DFT results

RPBE gives HfO2 (P42/nmc) (+0.5% uniaxial strain along [001]) a calculated lowest direct bandgap of 4.957 eV. Measurements on unstrained HfO2 (monoclinic, P21/c) find a smallest direct gap of 5.61 eV (powder, 300 K, diffuse reflectance).

GGA-PBEsol predicts that NbMoN2 (niobium molybdenum nitride) (Pmm2) has a largest N–ligand distance in the first coordination shell of 2.192 Å.

GGA-PBE predicts that a free-standing 2D crystal of CdF2 (cadmium fluoride) has a lowest Γ-point phonon frequency excluding acoustic modes (imaginary reported as negative) of 227.0 cm^-1.

r²SCAN predicts that HfGeO4 (R-3m) has an average electron effective mass of 0.69 mₑ.

GGA-PBE predicts that the Sn-Bi compound SnBi (Cmce) (-0.75% uniaxial strain along [010]) has a calculated energy gap of 0.00 eV.

vdW-DF-cx gives HfAl (P-6m2) (+2% uniaxial strain along [1-100]) a N(E) within ~0.2 eV of E_F of 1.078 states/eV per atom, an average electron speed at the Fermi level of 3.759 10⁵ m/s, a strain-induced change in total energy of 1.542 meV/atom and a longitudinal stress in uniaxial tension (+) or compression (−) of 1.467 GPa.

DFT-LDA predicts that Cd2ZnO3 (C2/m) has a N(E) within ~0.4 eV of E_F of 0.171 states/eV per atom.

r²SCAN gives NbTa3CN3 (Cm) (at 6 GPa) a mean atomic volume of 12.9 Å3/atom.

PET-OMat-S (machine-learned potential) gives Al2ScB2N5 (R3m) a lowest Γ-point phonon frequency excluding acoustic modes (imaginary reported as negative) of -25.45 cm^-1.

DFT-LDA gives Na3SbSeS3 (R3m) (remark: doubtful) an average electron effective mass of 0.71 mₑ.

LAK predicts that MgAl2O4 (magnesium aluminum oxide) (R3m) has a mean atomic volume of 9.4 Å3/atom. Measurements on MgAl2O4 (Fd-3m) find a volume of 9.45 Å³/atom (diffraction).

PET-OMat-S (machine-learned potential) gives Cu2GePAs (P4mm) a C11 of 83.71 GPa, a C12 of 46.66 GPa, a C13 of 48.61 GPa, a C33 of 73.89 GPa and a C44 of -6.89 GPa.